Formula  Space group  Theory  Cell volume per atom [A^3/atom]  experiment
B6Sr  Pm-3m  PBEsol  10  -
CdTeMoO6  P-421m  PBE+D3(BJ)  14  volume 14.07 Å³/atom (293 K, diffraction)